Simulation summary

Cs7K7As2Te4 in P3m1 | PBE | calculated smallest direct band-gap energy Eg,dir: 0.54 eV
Al2TeSe2 in No. 109 | HSE06 | calculated smallest direct band-gap energy Eg,dir: 3.40 eV
Ag4RbCl5 in No. 82 | HSE06 | calculated smallest direct band-gap energy Eg,dir: 3.17 eV | mass per unit volume: 3.76 g cm⁻³ | energy above the convex hull of competing phases: 18 meV atom⁻¹
LiMoF6 in Fm-3m | r2SCAN | calculated smallest direct band-gap energy Eg,dir: 0.58 eV
AlInS3 in No. 148 | r²SCANh | calculated smallest direct band-gap energy Eg,dir: 2.91 eV | mass per unit volume: 4.05 g cm⁻³
ReO2Cl3 in No. 2 | r²SCAN+rVV10 | calculated smallest direct band-gap energy Eg,dir: 2.10 eV
hexagonal dilithium peroxide | r²SCANh | calculated smallest direct band-gap energy Eg,dir: 4.08 eV | mass per unit volume: 2.41 g cm⁻³ | energy above the convex hull of competing phases: -22 meV atom⁻¹; vs lab value: optical gap = 3.0 eV (powder, 295 K, UV/Vis diffuse reflectance), density = 2.297 g/cm³
Sr2NiO2Cl2 in I4/mmm | HSE06 | calculated smallest direct band-gap energy Eg,dir: 3.54 eV
Sr4Ba3O7 in No. 71 | r2SCAN | calculated smallest direct band-gap energy Eg,dir: 2.88 eV
ThYAsTe2 in No. 160 | HSE06 | calculated smallest direct band-gap energy Eg,dir: 1.50 eV
KAgC2O5 in C2/c | r²SCANh | calculated smallest direct band-gap energy Eg,dir: 4.34 eV | mass per unit volume: 3.17 g cm⁻³ | energy above the convex hull of competing phases: 60 meV atom⁻¹
ordered Hg0.2Zn0.8Te in No. 82 | HSEsol | calculated smallest direct band-gap energy Eg,dir: 1.72 eV | calculated SOC-corrected band gap: 1.40 eV | mass per unit volume: 6.30 g cm⁻³ | energy above the convex hull of competing phases: 3 meV atom⁻¹
vanadium(II) selenide in No. 194 | r2SCAN | calculated smallest direct band-gap energy Eg,dir: 1.44 eV
LiRbTeO4 in No. 11 | HSE06 | calculated smallest direct band-gap energy Eg,dir: 4.03 eV
yttrium triiodide in No. 148 | HSE06 | calculated smallest direct band-gap energy Eg,dir: 3.99 eV
niobium(IV) bromide in No. 43 | HSE06 | calculated smallest direct band-gap energy Eg,dir: 1.13 eV